{"formula": "Mo₄SSeTe₆", "case": "sheet, biaxially strained in plane by +3%", "xc": "vdW-DF-cx", "electronic DOS in a window of about ±0.2 eV centered on the Fermi energy [states/eV per atom]": 0.296}
{"formula": "ruthenium gallium phosphide Ru₂GaP", "sg": "No. 4", "case": "-2% [001] uniaxial strain", "xc": "GGA-PBEsol", "E(ε) − E(0) [meV/atom]": 3.133, "uniaxial stress (+ tensile, − compressive) [GPa]": -3.595}
{"formula": "AlBN₂", "sg": "No. 25", "case": "at a pressure of 4.5 GPa", "xc": "rVV10", "average volume per atom [Å³/atom]": 10.3}
{"formula": "magnesium mercury zinc sulfide MgHgZn₂S₄", "sg": "No. 156", "case": "P3m1 ordering, 40% unlike pairs", "xc": "r²SCAN", "lattice parameter a [Å]": 3.937, "c [Å]": 13.01, "calculated density [g/cm3]": 4.599, "average nearest-neighbour interatomic distance [Å]": 2.378}
{"formula": "Ga₄Al₂P₅As", "sg": "No. 25", "xc": "GFN1-xTB (tight binding)", "modulus of rigidity (Hill average) [GPa]": 35.10, "modulus of elasticity (Hill average) [GPa]": 89.71, "isotropic Poisson ratio (VRH)": 0.278, "HV (empirical estimate) [GPa]": 5.299, "isotropic aggregate VP [km s⁻¹]": 5.710, "transverse acoustic velocity vT in polycrystalline form [km s⁻¹]": 3.166}
{"formula": "bismuth selenide Bi₂Se", "sg": "No. 164", "case": "+1% equibiaxial strain in (0001)", "xc": "rVV10", "remark": "doubtful", "E(ε) − E(0) [meV/atom]": 1.409}
{"formula": "Sn₂S₂SeTe", "sg": "No. 156", "case": "-1% equibiaxial strain in (0001)", "xc": "RPBE+D3", "electronic DOS in a window of about ±0.2 eV centered on the Fermi energy [states/eV per atom]": 0.241}
{"formula": "Be3CdO4", "sg": "I-42m", "case": "on the lattice of Be3ZnO4", "xc": "GGA-PBE", "average nearest-neighbour interatomic distance [Å]": 1.702, "average nearest-neighbor distance at the 4-coordinate Cd site [Å]": 2.056}
{"formula": "TaWS₂Se₂", "sg": "No. 156", "case": "+1.2% [11̄00] uniaxial strain", "xc": "PBE+D3(BJ)", "lattice parameter a [Å]": 3.313, "c [Å]": 24.74, "calculated density [g/cm3]": 8.350, "average nearest-neighbour interatomic distance [Å]": 2.491, "distance from tungsten to the closest atom in its first coordination shell [Å]": 2.425, "longest W bond length in the first coordination shell [Å]": 2.556}
{"formula": "rock-salt TiN", "sg": "No. 225", "case": "+2% equibiaxial strain in (001)", "xc": "RPBE", "average volume per atom [Å³/atom]": 10.1, "measured": "unstrained TiN (Fm-3m): volume = 9.51 Å³/atom (diffraction)"}
{"formula": "indium aluminum nitride InAl₃N₄", "sg": "No. 156", "case": "at a pressure of 4 GPa", "xc": "GGA-PBE", "hole effective mass (harmonic mean over directions) [m_0]": 0.719}
{"formula": "yttrium aluminum oxide YAlO₃", "sg": "No. 194", "case": "at the lattice parameters of InAlO₃", "xc": "HSE06@PBE", "theoretical electronic band gap [eV]": 5.95}